First-principles data

Compound & Space group & System & experimental value & Method & Remark & Result \\
\hline
Li3Ga2 & No. 166 & - & - & PET-OMAD-S (machine-learned potential) & - & formation energy -0.34 eV per atom \\
hexagonal ZnS & - & +0.75% (0001) biaxial strain & - & PBEsol & - & strain normal to the (0001) plane -0.485 % \\
TiNb3 & No. 123 & - & - & PET-MAD-S 1.6 (machine-learned potential) & - & lowest optical phonon at the zone centre (negative if imaginary) 108.5 cm⁻¹ \\
CrB-type ScSi & - & - & - & PBE & - & volume 18.1 Å³ per atom \\
Na4H3F & No. 221 & - & - & PBEsol & - & longitudinal speed of sound in a polycrystal 5.787 km/s; transverse speed of sound in a polycrystal 3.558 km/s; elastic Debye temperature 493.5 K \\
cubic BAs & No. 216 & +3% (001) biaxial strain & unstrained BAs (zincblende, F-43m): band gap = 1.83 eV (single crystal, UV-Vis transmission) & PBE & - & computed band gap 0.62 eV \\
Sc2InAlN4 & R-3m & - & - & LAK & doubtful: it includes the strain energy of another functional's geometry & formation energy -1.27 eV per atom \\
NiRhAl2 & No. 123 & - & - & PBEsol & - & volume 12.5 Å³ per atom \\